Computed values

TaCu3As2I2 [Cmm2], (010) plane strained biaxially by -0.75% / DFT-PBE / calculated minimum vertical band gap 0.779 eV
Be2CaAs2 [P-3m1], uniaxially strained by -1% along [0001] / GW (G0W0 from PBEsol) / calculated minimum vertical band gap 2.506 eV
AlGa7As8 [P-4m2] / WC / calculated minimum vertical band gap 0.520 eV
Ge2BiSb3Se8 [Cm] / HSE06@PBE (remark: doubtful: the step to a band edge, which was taken from another method's bands, may not hold here) / calculated minimum vertical band gap 0.237 eV
Cd4SSe2Te [P3m1], (0001) plane strained biaxially by +0.75% / DFT (r2SCAN) / calculated minimum vertical band gap 0.506 eV
InGa3S4 [P3m1], +1% biaxial strain in the (0001) plane / HSE06@PBE / calculated minimum vertical band gap 1.977 eV
α-VNaO3 [C2/c], (100) plane strained biaxially by +0.5% / DFT-PBEsol / calculated minimum vertical band gap 3.229 eV [expt.: unstrained VNaO3 (C2/c): band gap = 3.1 eV (powder, 295 K, diffuse reflectance)]
CoNiF4 [P21/c], -2.25% uniaxial strain along [010], other dimensions held / DFT-PBEsol / calculated minimum vertical band gap 0.379 eV
Zn2MgO3 [Cm] / PBE0@PBE / calculated minimum vertical band gap 3.926 eV [expt.: Zn2MgO3 (alloy, P63mc): band gap = 3.99 eV (film, optical transmission)]
Sn2PtS4Se2, sheet, +1.6% biaxial strain in its plane / HSE06@PBE / calculated minimum vertical band gap 2.408 eV
SnSSe [C2/m], uniaxially strained by +1% along [010] / GW (G0W0 from PBE) / calculated minimum vertical band gap 1.491 eV
MoWO4 [P-6m2], +1% axial strain along [1-100] at fixed cross-section / hybrid DFT (HSE06) / calculated minimum vertical band gap 2.001 eV
WMo3Se2Te6 [P-6m2], +1.12% shear strain between [11-20] and [1-100] / rev-vdW-DF2 / calculated minimum vertical band gap 0.595 eV
TiHfPb2O6 [Imm2] / PBE+U / calculated minimum vertical band gap 2.876 eV
Al2GaInO6 [R3], uniaxially strained by -1.5% along [11-20] / HSE06@PBE / calculated minimum vertical band gap 4.532 eV
HfTi3O8 [Immm], +3.6% biaxial strain in the (001) plane / GLLB-SC / calculated minimum vertical band gap 3.880 eV
beta-Sn3N4 [P63/m] / PBE0 / calculated minimum vertical band gap 2.097 eV [expt.: Sn3N4 (Fd-3m): band gap = 1.6 eV (powder, soft X-ray absorption and emission spectroscopy)]
GaIn2B2P5 [R3m] / vdW-DF2 (remark: doubtful: the gap is so narrow that the bands may be crossed or inverted) / calculated minimum vertical band gap 0.148 eV
orthorhombic GeS, (100) plane strained biaxially by +3.6%, remaining dimensions unchanged / GW (G0W0 from PBE) / calculated minimum vertical band gap 1.972 eV [expt.: unstrained GeS (Pnma): smallest direct gap = 1.7 eV (single crystal, 20 K, photoreflectance)]
CdMgSSe [P3m1], (10-10) plane strained biaxially by -1.6% / DFT-PBE / calculated minimum vertical band gap 1.380 eV
Sr2BiTaO6 [I4/m] / DFT-PBEsol / calculated minimum vertical band gap 2.595 eV
SnHfS4, two-dimensional structure, in the unit cell of HfSnSe4 / hybrid DFT (HSE06) / calculated minimum vertical band gap 1.733 eV
GeSi4C5 [I-4m2], +2.4% uniaxial strain along [110] / r2SCAN+D3(BJ) / calculated minimum vertical band gap 1.801 eV
Ga3AlB2N6 [Cm], at 5 GPa / HSE06@PBE / calculated minimum vertical band gap 4.240 eV